Calculated properties

At the revTPSS level, B2 CoAl (Pm-3m) (at 5 GPa) shows a volume per atom of 11.0 A^3/atom.
According to RPBE, calcium tantalum oxide (Ca<sub>2</sub>Ta<sub>2</sub>O<sub>7</sub>) (Fd-3m) (remark: doubtful: it includes the strain energy of another functional's geometry) has an E<sub>f</sub> of -2.97 eV/atom.
According to PET-OMat-S (machine-learned potential), Cd<sub>2</sub>AsCl (P3m1) (-1% biaxial strain in the (0001) plane) has a volume per atom of 30.9 A^3/atom.
At the DFT (LDA) level, In<sub>6</sub>PAs<sub>3</sub>Sb<sub>2</sub> (Pmm2) (remark: doubtful) shows a Θ<sub>D</sub> (elastic) of 148.4 K.
According to GW (G0W0 from PBE), HfSSe (C2/m) (+0.75% shear strain between [010] and [001]) has a theoretical energy band gap of 1.11 eV.
According to DFT-PBEsol, intermetallic MnRhNiSn (F-43m) (at 15 GPa) has an a of 5.963 Å, a volumetric mass density of 10.50 g/cc and an average distance from each atom to its closest neighbor of 2.582 Å.
At the DFT-PBEsol level, intermetallic MnCo (P-6m2) (-1.5% uniaxial strain along [0001]) shows a theoretical energy band gap of 0.00 eV.
In the lab, AgI (P63mc) shows a band gap of 2.8 eV. According to PBE+D3, rock-salt AgI has a theoretical lowest direct bandgap of 2.584 eV.
At the PET-OMat-S (machine-learned potential) level, TiCo2Be (Fm-3m) shows a bulk elastic modulus of 185 GPa.
At the DFT-PBEsol level, Hf4CSb4 (I4/mmm) shows a volume per atom of 29.1 A^3/atom.
At the DFT-PBE level, Ta3VSe10 (Cm) (-1% biaxial strain in the (001) plane) shows a volume per atom of 29.8 A^3/atom.
According to PBE+D3(BJ), HfPtS2Se2 (P2/m) has a volumetric mass density of 7.948 g/cc, an average distance from each atom to its closest neighbor of 2.491 Å, an a of 5.724 Å, a b of 3.649 Å, a lattice parameter c of 5.959 Å and a β angle of the conventional unit cell of 91.07 degrees.
According to DFT-PBEsol, Al2GaInSe6 (R3, No. 146) has a volume per atom of 21.8 A^3/atom.
According to DFT-r2SCAN, a sheet of InGaTe2 has a theoretical lowest direct bandgap of 1.740 eV.
According to PBE+U, silver cadmium vanadium oxide (Ag<sub>2</sub>CdV<sub>2</sub>O<sub>7</sub>) (P-42<sub>1</sub>m) has a volume per atom of 17.0 A^3/atom.
At the DFT-PBEsol level, scandium carbide (ScC<sub>2</sub>) (P6/mmm) shows an E<sub>f</sub> of 0.29 eV/atom.
According to rigid-ion Morse (force field), MgZnSiO<sub>4</sub> (Imma) (+0.8% biaxial strain in the (001) plane) has a strain energy of 0.701 meV per atom and an avg. in-plane stress (+ = tension) of 1.401 GPa.
Experiment gives NaBr (B1, Fm-3m) a formation enthalpy of -359.8 kJ/mol (298 K). According to DFT-r2SCAN, sodium bromide (NaBr) (Pm-3m) has an E<sub>f</sub> of -1.74 eV/atom.
According to MACE-MPA-0+D3(BJ) (machine-learned potential), mercury zinc selenide (HgZnSe<sub>2</sub>) (P6<sub>3</sub>mc) has a lowest optical phonon frequency at Γ (imaginary shown as negative) of 17.90 cm⁻¹.
At the DFT (LDA) level, tin platinum selenide (SnPtSe<sub>4</sub>) (P-3m1) shows a density of states within about 0.2 eV of the Fermi energy of 0.193 states/eV per atom.
In the lab, unstrained Al2SiO5 (Pnma) shows a volume of 10.35 Å³/atom (diffraction). According to SevenNet-0 (machine-learned potential), sillimanite (Al<sub>2</sub>SiO<sub>5</sub>) (+3% biaxial strain in the (100) plane) has a volume per atom of 11.0 A^3/atom.
At the DFT (LDA) level, Mn<sub>2</sub>P<sub>2</sub>O<sub>7</sub> (P2<sub>1</sub>/c) (remark: not the ground state) shows a maximum local spin moment of 4.048 Bohr magnetons and a total energy with respect to the C2/m structure of -0.12 meV per atom.
At the PET-MAD-S 1.6+D3(BJ) (machine-learned potential) level, AlBN2 (P-4m2) (remark: without LO-TO splitting) shows a highest Γ-point phonon frequency of 969 cm⁻¹.
At the rigid-ion Morse (force field) level, barium zirconium oxide (BaZrO<sub>3</sub>) (I4/mcm) (-1.5% uniaxial strain along [001], other dimensions held) (remark: doubtful: the result may have an error that comes from the set-up or the analysis) shows a lowest optical phonon frequency at Γ (imaginary shown as negative) of 138.2 cm⁻¹.
At the DFT-PBEsol level, Co4Pt3Pd (Pmmm) (at 12 GPa) shows a net magnetic moment μ of 1.06 μB per atom.
According to DFT (LDA), WVAs<sub>2</sub>Cl<sub>2</sub> (P-6m2) (at 6 GPa) has a density of states within about 0.2 eV of the Fermi energy of 0.591 states/eV per atom.
At the PBE+D3(BJ) level, KAgGeF<sub>6</sub> (F-43m) (remark: without LO-TO splitting) shows a highest Γ-point phonon frequency of 545 cm⁻¹.
At the SevenNet-l3i5 (machine-learned potential) level, LiFeS<sub>2</sub>O<sub>8</sub> (C2/m) shows a lowest optical phonon frequency at Γ (imaginary shown as negative) of -101.0 cm⁻¹.
At the DFT-PBEsol level, SnSi<sub>2</sub>CGe<sub>2</sub> (P3m1) shows a volume per atom of 19.4 A^3/atom.
According to DFT-PBEsol, IrPt (R-3m) (remark: without LO-TO splitting) has a highest Γ-point phonon frequency of 205 cm⁻¹.
According to DFT-PBEsol, intermetallic SrLiSn (P6<sub>3</sub>/mmc) (+1% biaxial strain in the (0001) plane) has a strain along the (0001) plane normal of -0.537 %.
Measurements on Al0.5In0.5N (alloy, wurtzite, P63mc) find an optical gap of 2.56 eV (film, sputtered on sapphire, degenerate n-type 10^20-10^21 cm-3, Burstein-Moss shifted). According to GW (G0W0 from PBE), indium aluminum nitride (InAlN<sub>2</sub>) (P3m1) has a theoretical energy band gap of 1.79 eV.